Simulation summary

formula & space group & case & functional & remark & result & expt. \\
\hline
NbIrCo$_4$ & F$\bar{4}$3m & - & r2SCAN & without LO-TO splitting & highest Γ-point phonon frequency 349 1/cm & - \\
Tl$_2$CdPbBr$_6$ & R3 & on the lattice of Tl2SrPbBr6 & r2SCAN & - & min. optical phonon freq. at Γ (imag. as negative) 21.90 1/cm; one-third of the trace of the high-frequency dielectric tensor 4.077; n$_∞$ (orientational average) 2.019 & - \\
Ba$_2$SrCaTe$_4$ & I4/mmm & - & PET-OMat-S+D3(BJ) (machine-learned potential) & - & transverse sound velocity v$_t$ of the polycrystalline aggregate 2.003 km s⁻¹; θ$_D$ from the mean sound velocity 195.9 K & - \\
tetragonal PbTiO$_3$ & P4mm & -3.6% uniaxial strain along [100] & LAK & - & atomic volume 14 Å³ per atom & unstrained PbTiO3 (P4mm): volume = 12.66 Å³/atom (90 K, diffraction) \\
Ba$_3$AlO & Pm$\bar{3}$m & - & PBEsol & - & min. optical phonon freq. at Γ (imag. as negative) 28.92 1/cm & - \\
YHfNi$_4$Ga$_2$ & P$\bar{6}$m2 & - & PBEsol & - & atomic volume 15 Å³ per atom & - \\
CdV2O6 & Amm2 & - & PBEsol & - & atomic volume 17 Å³ per atom & CdV2O6 (C2/m): volume = 12.01 Å³/atom (diffraction) \\
HfTa$_2$V$_3$C$_6$ & P4mm & - & PET-MAD-S 1.6 (machine-learned potential) & - & atomic volume 10 Å³ per atom & - \\